First-principles data

When SbS2 (P2_1) is calculated with r2SCAN+rVV10, the cell volume per atom is 24.1 Å³/atom. When Ca2Ta2O7 (Cmcm) is calculated with r2SCAN, the cell volume per atom is 13.4 Å³/atom. Measurements on Ca2Ta2O7 (Fd-3m) find a volume of 12.67 Å³/atom (diffraction).